Simulation summary

- NaSrCrO4 (P21/m): r2SCAN+U minimum Cr–O interatomic distance 1.66 angstrom, minimum Na–O interatomic distance 2.33 angstrom, minimum Sr–O interatomic distance 2.50 angstrom
- BaCr(AsO4)2 (#12): r2SCAN+U shifted to the HSE06 gap refractive index extrapolated to infinite wavelength 1.93, high-frequency relative permittivity 3.73, index of refraction at 589 nm 2.04, double refraction at long wavelengths 0.179, birefringence Δn at 589 nm 0.314, optical absorption edge at 1 μm⁻¹ (direct transitions only) 2.75 eV
- Pb2IrF8 (#12): r2SCAN minimum Ir–F interatomic distance 1.91 angstrom, minimum Pb–F interatomic distance 2.35 angstrom
- Co2Pd2AsP (#99): r2SCAN resistivity–mean free path product along the worst axis 37.8 ×10⁻¹⁶ Ω m²
- ZnV2Te4 (I41/amd): r2SCAN+rVV10 5p orbital population per Te atom (occupied states) 4.7, Te 5p-band center vs. EF (occupied states) -2.83 eV
- Ca3Co(CN)3 (P63/m): r2SCAN energy spacing of the two uppermost valence bands 0.00 eV
- PtC6N4H12Cl2 (P-1): r2SCAN+rVV10 volume per atom 11 Å³/atom [lab value: volume = 11.15 Å³/atom (100 K, diffraction)]
- LaCrWO6 (#163): r2SCAN+U shifted to the HSE06 gap refractive index extrapolated to infinite wavelength 2.11, high-frequency relative permittivity 4.44, index of refraction at 589 nm 2.17, double refraction at long wavelengths 0.065, birefringence Δn at 589 nm 0.074, Abbe no. 24
- K3EuSi3O8(OH)2 (#62): r2SCAN energy separation between the spin-up and spin-down valence band maxima 0.76 eV, onset of opposite-spin states above the bottom of the conduction band 3.78 eV
- BaSnGe3O9 (#188): r2SCAN mh* (ab plane) 11 m₀, hole eff. mass (c direction) 2.3 m₀
- IrPTe (#14): r2SCAN hole effective mass along the a axis 0.26 m₀, hole effective mass mh* normal to the (001) plane 0.36 m₀, mh* along b 0.96 m₀
- BiTeCl (#186): r2SCAN+rVV10 shifted to the HSE06 gap computed onset energy in excess of the band gap Eg 0.31 eV, optical absorption edge at 10 μm⁻¹ (direct transitions only) 2.69 eV, direct contribution to the absorption coefficient at 589 nm 0.95 per μm, η_max of an ideal 0.5 μm thick solar cell (direct transitions only) 18.9 %
- Cs2Ca3(SO4)4 (#14): r2SCAN minimum S–O interatomic distance 1.47 angstrom, minimum Ca–O interatomic distance 2.28 angstrom, minimum Cs–O interatomic distance 3.04 angstrom
- Ni6SbTe2 (I4mm): r2SCAN DOS at the Fermi level 0.62 per eV per atom
- Ba6Sb2AsN (#14): r2SCAN+rVV10 bulk modulus 33 GPa
- SrV2TeO8 (C2/m): r2SCAN Pugh ratio (K/G) 1.85, longitudinal acoustic velocity 4.73 km s⁻¹, S-wave velocity VS 2.65 km s⁻¹, vm 2.95 km s⁻¹, θD 352 K, minimum lattice thermal conductivity 0.89 W/mK